{"formula": "SnGeTe2", "sg": "Cm", "case": "(010) surface, 8.6 Å film", "xc": "optB86b-vdW", "E_vac − E_CBM [eV]": 4.15}
{"formula": "Ba1 S1 Se1(010) surface", "sg": "#9", "case": "7.4 Å thick", "xc": "SevenNet-0+D3(BJ) (machine-learned potential)", "surface energy γ [J/m^2]": 0.65}
{"formula": "zinc-blende CdTe", "sg": "F-43m", "case": "(110) surface, 11.5 Å film", "xc": "HSE06@PBE", "E_vac − E_CBM [eV]": 3.58, "measured": "CdTe (F-43m): electron affinity 4.28 eV"}
{"formula": "Ge2 Si2 Ti1 Zr1", "sg": "#3", "case": "W replacing Zr (next to 6 Ge and 4 Si), 1 out of 4", "xc": "PET-MAD-S 1.6 (machine-learned potential)", "substitution energy E_sub [eV]": 1.14}
{"formula": "FeB-type TiSi", "sg": "#62", "xc": "r2SCAN", "lattice parameter along the a axis [Å]": 6.509, "unit-cell parameter b [Å]": 3.634, "cell parameter along the c axis [Å]": 4.991, "measured": "a = 6.55, b = 3.64, c = 4.99 Å (published cell of synthetic TiSi, on the paper's own axes)"}
{"formula": "ZrTaIr2Si2", "sg": "Pmn21", "xc": "PBE", "lattice parameter along the a axis [Å]": 3.884, "unit-cell parameter b [Å]": 6.496, "cell parameter along the c axis [Å]": 7.387, "density [g/cm³]": 12.70, "mean NN distance [Å]": 2.532, "shortest interatomic contact [Å]": 2.420}
{"formula": "Ca1 Mg1 O8 Rh4", "sg": "#216", "xc": "HSE06@PBE", "calculated Eg [eV]": 2.84}
{"formula": "B1 P1", "case": "film with its surfaces parallel to the (10-10) planes, t ≈ 8 Å, outermost B atoms replaced with Al", "xc": "RPBE", "calculated Eg [eV]": 0.00}
{"formula": "2H-WTe2", "sg": "P63/mmc", "case": "sheet, 4 layers", "xc": "LDA", "valence band maximum below the vacuum level [eV]": 4.78}
{"formula": "NaLi3Sb2Nb2O12", "sg": "R3", "xc": "PBEsol", "calculated Eg [eV]": 2.36}
{"formula": "K1 Ni2 Se2", "sg": "#139", "case": "neutral K vacancy defect, 25-atom simulation cell", "xc": "PBEsol", "remark": "doubtful: the average over energy may be far from the value at the Fermi level itself, and can even change the other way", "DOS within ~0.4 eV of EF [states/eV per atom]": 1.111}
{"formula": "YCu3Te3", "sg": "R-3", "case": "neutral Cu vacancy, 28-atom cell, from the pure elements", "xc": "PBEsol", "ΔEf [eV]": -0.16}
{"formula": "Cd2 Pb3 Se1 Te4", "sg": "#166", "xc": "MACE-MPA-0 (machine-learned potential)", "formation energy from the elements [eV/atom]": -0.41}
{"formula": "BiSbTe3", "sg": "R3m", "case": "sheet, 2 layers", "xc": "HSE06", "remark": "doubtful", "valence band maximum below the vacuum level [eV]": 5.09}
{"formula": "delta-MoN", "sg": "P63mc", "case": "neutral O interstitial, 32-atom cell, N-rich", "xc": "PBEsol", "ΔEf [eV]": 4.37}
{"formula": "Pb4 Se5 Sn1(11-20) surface", "sg": "#166", "case": "8.7 Å thick", "xc": "PBE", "surface energy γ [J/m^2]": 0.24}
{"formula": "Nb2Cr2CN", "sg": "P4mm", "xc": "LDA", "lattice parameter along the a axis [Å]": 3.020, "cell parameter along the c axis [Å]": 7.162, "density [g/cm³]": 8.027, "mean NN distance [Å]": 2.027, "shortest interatomic contact [Å]": 1.958}
{"formula": "Ge1 Mg2 O6 Ti1", "sg": "#146", "xc": "PBE", "average volume per atom [Å3/atom]": 10.3}
{"formula": "Ge1 N4 Si2", "sg": "#74", "xc": "PBEsol0", "calculated widest band gap in the vicinity of the Fermi level [eV]": 3.863, "calculated E_gap (HOMO-LUMO) [eV]": 3.863}
{"formula": "ordered MgS0.6Se0.4(11-20) surface", "sg": "#160", "case": "8.2 Å thick", "xc": "PBE", "surface energy γ [J/m^2]": 0.48}
{"formula": "ordered Mg0.5Zn0.5O(11-20) surface", "sg": "#166", "case": "4.6 Å thick", "xc": "PBEsol", "electron work function [eV]": 4.33}
{"formula": "Mo1 Te2", "case": "2D form", "xc": "WC", "valence band maximum below the vacuum level [eV]": 5.00}
{"formula": "N5 Nb3 Zr2", "sg": "#12", "xc": "PBE", "average distance between Nb and its 6 nearest neighbours [Å]": 2.245}
{"formula": "In1 Ni1 Sb1 Zn1(11-20) surface", "sg": "#156", "case": "8.5 Å thick", "xc": "LDA", "electron work function [eV]": 4.69}